Within r²SCAN+U, monoclinic TaCuO₃ in C2/m, no. 12 is found to have a magnetization M of 0.00 Bohr magnetons per atom. In experiments on Co3Ta (R-3m), the volume is 12.21 Å³/atom (diffraction). rhombohedral Co₃Ta in R-3m, no. 166 was studied in r²SCAN, where its V/N equals 11.8 Å3/atom. In the lab, Al4C3 (R-3m) shows a density of 2.99 g/cm³ (theoretical density). Within rev-vdW-DF2, rhombohedral Al₄C₃ is found to have a density ρ of 2.95 g/cm3 and an energy relative to competing phases of -178 meV per atom. orthorhombic WBi₂O₆ in Aea2, no. 41 was studied in HSE06, of the electrons alone, at long wavelengths, where its birefringence equals 0.056 and its n equals 2.275.